| compound | space group | system | method | remark | result | measured |
|---|---|---|---|---|---|---|
| Ga4Al2PSb5 | P3m1 | - | MACE-MPA-0 (machine-learned potential) | - | V/N 28.4 Å^3/atom | - |
| hexagonal BaRh | P6_3/mmc | - | r2SCAN | - | lowest q = 0 optical phonon frequency ν_opt (minus sign if imaginary) 27.40 1/cm | - |
| cubic AsCu2 | Fm-3m | - | PBEsol | without LO-TO splitting | ω_max(Γ) 210 1/cm | - |
| trigonal N4Nb2WZr | P3m1 | - | MACE-MPA-0 (machine-learned potential) | - | lowest q = 0 optical phonon frequency ν_opt (minus sign if imaginary) 80.24 1/cm | - |
| tetragonal GdMn3Ti2 | P4/mmm | - | LDA | not the ground state | magnetization M 1.70 μB/atom | - |
| rhombohedral As4CaSr7 | R3m | lattice fixed to that of Sr7CaP4 | r2SCAN | - | average DOS within approximately ±0.4 eV of the Fermi level 0.474 states/eV per atom | - |
| triclinic Cl6PdSe2 | P-1 | 4 GPa | r2SCAN+D3(BJ)-ATM | - | V/N 22.7 Å^3/atom | Cl6PdSe2 (C2/c) at ambient pressure: volume 26.91 Å³/atom (diffraction) |
| Co4Ni4AsP3 | I4mm | - | PET-OMAD-S (machine-learned potential) | - | lowest q = 0 optical phonon frequency ν_opt (minus sign if imaginary) 50.53 1/cm | - |
| tetragonal As2O2Se | I4/mmm | - | r2SCAN | - | V/N 14.2 Å^3/atom | - |
| rhombohedral CN5Zr6 | R32 | - | PBEsol | - | second-order elastic constant C33 642.7 GPa; second-order elastic constant C44 57.14 GPa; Poisson's ratio (Voigt–Reuss–Hill average) 0.293; speed of sound (longitudinal, polycrystalline) 7.321 km s⁻¹; shear sound speed (polycrystalline) 3.961 km s⁻¹; Θ_D (elastic) 571.0 K | - |
| Ir2RhAl3 | Cmmm | -1% biaxial strain in the (001) plane | r2SCAN | - | maximum distance from Ir to its first-shell neighbors 2.592 angstrom; strain perpendicular to the (001) plane 0.962 % | - |
| rhombohedral Bi2Ge3Se2Te4 | R3m | - | LDA+SOC | - | average DOS within approximately ±0.4 eV of the Fermi level 0.240 states/eV per atom | - |
| D022 InPd3 | - | under uniaxial strain of +1.5% in the [110] direction | MVS | - | average DOS within approximately ±0.2 eV of the Fermi level 0.345 states/eV per atom; mean Fermi speed 7.570 10⁵ m/s | - |
| monoclinic Ag3As2O8Sc | C2/m | - | PBEsol | - | Voigt–Reuss–Hill shear modulus 18.57 GPa; isotropic Young's modulus in the Voigt–Reuss–Hill (VRH) scheme 52.48 GPa; Poisson's ratio (Voigt–Reuss–Hill average) 0.413; speed of sound (longitudinal, polycrystalline) 4.646 km s⁻¹ | - |
| Ga2AlBN4 | P-42m | - | r2SCAN | without LO-TO splitting | ω_max(Γ) 767 1/cm | - |
| tetragonal NbTaV | I4mm | - | PBEsol | - | Θ_D (elastic) 253.9 K | - |